crystal & space group & case & functional & calculated minimum direct band gap [eV] & expt. \\
\hline
Sn3PtSe8 & P-3m1 & - & PBE0 & 2.239 & - \\
ordered Al0.75In0.25As & P-43m & +0.5% uniaxial strain parallel to [110] & PBE+D3 & 1.265 & - \\
ordered W0.25Mo0.75Te2 & Pmm2 & +2% uniaxial strain parallel to [100] & HSE06@PBE & 1.339 & - \\
K6ZnTe4 & P63mc & - & r2SCAN meta-GGA & 1.989 & - \\
tetragonal lead titanate & P4mm & under biaxial strain of +1.5% in the (001) plane & GW (G₀W₀@PBE) & 3.619 & - \\
AlB3N4 & Pmm2 & under an applied pressure of 2 GPa & PBE0@PBE & 4.744 & - \\
Ba2ZrTiO6 & Pmm2 & - & HSE06 hybrid DFT & 4.260 & - \\
ScIn2GaN4 & P3m1 & - & GW (G₀W₀@PBEsol) & 1.403 & - \\
Ba2SnO4 & Pnma & at 6 GPa & RPBE+D3 & 3.099 & - \\
GeSi2O6 & C222 & -1.5% uniaxial strain parallel to [001] & DFT-LDA & 4.544 & - \\
zinc-blende GaAs & F-43m & +2% uniaxial strain along [111] & DFT (PBEsol) & 0.263 & unstrained GaAs (zincblende, F-43m): band gap 1.4 eV \\
4H-SiC & P63mc & started as P63mc (form 2) & HSE06 hybrid DFT & 4.423 & SiC (3C, F-43m): smallest direct gap 5.8 eV (X5v-X1c critical point transition, assigned with band calculation, reflectivity) \\
ordered Ge0.2Si0.8C & I-4m2 & at the lattice parameters of SnSi4C5 & vdW-DF-C09 & 1.559 & - \\
CdCl2 (cadmium chloride) & P-4m2 & - & GW (G₀W₀@PBE) & 5.043 & CdCl2 (R-3m): band gap 6.4 eV (single crystal, near-normal-incidence reflectance) \\
SnPt2S3Se3 & P3m1 & - & HSE03 & 1.251 & - \\
In2GaAlO6 & R3 & - & DFT (PBE) & 2.039 & - \\
ordered Cs0.75Rb0.25F & Cmmm & uniaxially strained by +1.5% along [100], zero transverse strain & DFT-LDA & 4.834 & - \\
Tl2Ga2SeSTe2 & - & freestanding sheet & HSE06+D3(BJ) & 1.770 & - \\
SnPtSe2S2 & - & freestanding sheet, under an in-plane biaxial strain of +3% & HSE06@PBE & 1.916 & - \\
MgIn2Te4 (magnesium indium telluride) & I-4 & at the lattice parameters of CdIn2Te4 & DFT (PBEsol) & 1.109 & - \\
Mg2Zn3O5 & R3m & - & PBE+D3(BJ) & 1.305 & Zn0.6Mg0.4O (alloy, wurtzite, P63mc): optical gap 4.35 eV (film, 298 K, direct-gap plot, excitonic edge, barrier layer, optical transmittance) \\
Ga3AlP3As & Cm & under biaxial strain of -1.5% in the (001) plane & DFT (PBE) & 1.283 & - \\
Ge4SSeTe2 & - & sheet, +3.2% biaxial strain in its plane & HSE06@PBE & 1.278 & - \\
Al3P2As & P3m1 & -1.2% uniaxial strain along [0001] & HSE06@PBE & 3.106 & - \\